Calculated properties

compound  symmetry  system  experiment  theory  volume [A^3/atom]
gallium(III) nitride  -  (0001) biaxial strain, ε = +2.4%  unstrained GaN (P63mc): volume = 11.52 Å³/atom (diffraction)  GFN1-xTB (tight binding)  13.4
cuprite-type argentous oxide  -  -  volume = 17.50 Å³/atom (diffraction)  PBE  18.6
Mg2Zn2Se3Te  P3m1, No. 156  -  -  PET-MAD-S 1.6 (machine-learned potential)  26.1
Ge7Si3  R3m  -0.5% biaxial strain in the (11-20) plane  -  Tersoff (force field)  21.6
TaVF  Cm  +1% biaxial strain in the (001) plane  -  PET-OMAD-S (machine-learned potential)  13.6
GaIn3N4  P-43m, No. 215  -  -  PBE  14.9
InAlN2  R3m, No. 160  -  -  PET-OMat-S (machine-learned potential)  13.2
cadmium(II) telluride  -  -1.5% [111] uniaxial strain  unstrained CdTe (F-43m): volume = 34.01 Å³/atom (diffraction)  PBE  36.0
B2 PdAl  -  (110) biaxial strain, ε = -1%  -  PBE  14.4
cobalt monoarsenide  Cmc21, No. 36  -  CoAs (Cmcm): volume = 13.43 Å³/atom (diffraction)  PET-OMat-S (machine-learned potential)  13.9
Sc2BiAlO6  R3, No. 146  -  -  WC  11.9
GeSi5  C2/m, No. 12  +2% [010] uniaxial strain  -  PET-OMAD-S (machine-learned potential)  20.6
HfTe2  P63/mmc  -  -  r²SCAN+rVV10  31.2
YScAl2O6  P21/c, No. 14  -  -  SevenNet-0+D3(BJ) (machine-learned potential)  11.4
Zn2PBr  R3m  +2% biaxial strain in the (0001) plane  -  rev-vdW-DF2  24.8
TaNb3C2N2  Pmm2, No. 25  (001) biaxial strain, ε = +1%  -  PBEsol  11.1
Pb4S2SeTe  Pmmm  -  -  LDA  27.2
InGaAlN3  P3m1  -  -  PW91  12.9
α-lanthanum carbide  -  +0.8% [001] uniaxial strain  unstrained LaC2 (I4/mmm): volume = 16.95 Å³/atom (diffraction)  MACE-MPA-0 (machine-learned potential)  17.3
LuFeO3  P63cm, No. 185  -1.6% [0001] uniaxial strain  unstrained LuFeO3 (Pnma): volume = 10.94 Å³/atom (diffraction)  PBE  12.0
β-LiPb  Pm-3m, No. 221  -3.6% [110] uniaxial strain  unstrained LiPb (Pm-3m): volume = 21.84 Å³/atom (diffraction)  PBEsol  21.2
tungsten dinitride  Fd-3m, No. 227  +4.5% [001] uniaxial strain  unstrained WN2 (R-3m): volume = 13.18 Å³/atom (diffraction)  r²SCAN  25.9
SrSnO3  P4/mbm  -  SrSnO3 (Pnma): volume = 13.07 Å³/atom (diffraction)  LDA  12.9
In3GaSe4  P3m1  -1% uniaxial strain along [1-100]  -  PBE+D3(BJ)  28.1
Gd8CoGa3  P63mc, No. 186  -  -  PBE+U  26.4
InGaPSb  R3m, No. 160  -  -  SevenNet-l3i5 (machine-learned potential)  28.2
Sn2GeSi  P3m1  +1% uniaxial strain along [0001]  -  GFN1-xTB (tight binding)  27.7
Pd2GeSi  P21/m  +0.75% uniaxial strain along [010]  -  PET-OMat-S (machine-learned potential)  15.9
InNaO  P4/mmm  -  -  PBE  17.5
Sc3C2F  P-3m1, No. 164  P3m1 ordering, 33% unlike pairs  -  r²SCAN  13.2
CeCrAsS  P4/nmm, No. 129  -  -  PBEsol  19.1
GaAlAs2  Cm, No. 8  (001) biaxial strain, ε = +2%  -  GFN1-xTB (tight binding)  23.3